Simulation summary

With PBE+D4, we obtain for zinc-blende CdTe in F-43m a longitudinal speed of sound in a polycrystal of 3.151 km/s, a transverse speed of sound in a polycrystal of 1.486 km/s and an elastic Debye temperature of 152.0 K. Experimentally, it has a longitudinal speed of sound of 3.08 km/s, a transverse speed of sound of 1.7 km/s (zincblende, 300 K) and a Debye temperature of 158 K (from elastic constants, from measured elastic constants).

Calculations on the (110) surface of zinc-blende SiGe in F-43m (9.9 Å film, hydrogen-capped) with DFT (LDA) yield an electron affinity of 3.64 eV.

With PET-OMat-S (machine-learned potential), we obtain for the (100) surface of ThRu2Ge2 in I4/mmm (6.4 Å slab) a surface energy of 1.79 J/m².

With PET-OMAD-S+D3(BJ) (machine-learned potential), we obtain for ZnSiN2 in R3m a shear modulus (Hill average) of 93.15 GPa, a Young's modulus (Hill average) of 240.5 GPa, an elastic constant C11 of 341.0 GPa, an elastic constant C12 of 120.5 GPa, an elastic constant C13 of 104.7 GPa and an elastic constant C33 of 382.5 GPa.

With WC, we obtain for the (0001) surface of Sm in R-3m (6.1 Å slab) (remark: doubtful: it includes the strain energy of another functional's geometry) a surface energy of 0.64 J/m².

Calculations on chalcopyrite LiInTe2 with DFT-PBEsol yield a theoretical band gap of 1.47 eV. Experiment gives it a band gap of 1.5 eV (tetragonal, direct).

With DFT-PBEsol, we obtain for In2Ga4ScAlO12 in P1 a volume of 11.6 Å³ per atom.

With SCAN, we obtain for a two-dimensional structure of ordered GaTe0.5S0.5 in R3m (2-layer) (remark: doubtful) an ionization energy of 5.72 eV.